First-principles data

Crystal & Space group & Case & Method & Remark & Result & experimental value \\
\hline
Ca$_2$CrRe$_2$O$_{12}$ & Pba2 & (111) surface, non-spin-polarized & DFT-r2SCAN & perhaps lowered by a distortion & surface energy 0.34 J/m2 & - \\
YTaRu$_3$OsSn$_2$ & Pmm2 & - & DFT-r2SCAN & - & shear modulus 111 GPa; Young's modulus 282 GPa & - \\
K$_2$ZnSnSe$_4$ & P4/nbm & - & DFT-r2SCAN & - & net magnetic moment 0.00 μB/atom & - \\
Sc$_3$Ge$_2$SbTe$_8$ & C2/m & - & DFT-r2SCAN & - & formation energy -0.74 eV/atom & - \\
Ba$_2$AgO$_4$ & I4/mmm & - & DFT-r2SCAN & - & volume 16.1 Å³/atom & - \\
Na$_4$AuO & Cmcm & - & DFT-r2SCAN & - & width of the clear window above the lowest plasmon 0.00 eV; width of the hyperbolic range of photon energy 0.05 eV; chroma C* 4; lightness L* 54; redness a* -1; yellowness b* 4 & - \\
CdMnFe$_4$O$_8$ & F$\bar{4}$3m & - & r2SCAN+U & - & net magnetic moment 1.07 μB/atom & - \\
KNb(BO3)2 & R-3 & - & DFT-r2SCAN & - & bulk modulus 58 GPa & - \\
Li$_2$Cu$_4$AlSi & P4/mmm & - & r2SCAN, from the optical spectrum & - & plasma energy of the free electrons 7.59 eV & - \\
Tl$_8$YBi$_7$O$_{16}$ & P2 & - & DFT-r2SCAN & - & volume 21.7 Å³/atom & - \\
InGa$_4$N$_5$ & I$\bar{4}$ & compare: mixture & RPBE & - & band gap in RPBE 0.92 eV & InGa4N5 (alloy, P63mc): band gap = 2.66 eV (film, 45 nm, band-edge photoluminescence peak) \\
GaTaO$_4$ & Pnc2 & (001) surface & DFT-r2SCAN & - & surface energy 1.17 J/m2 & - \\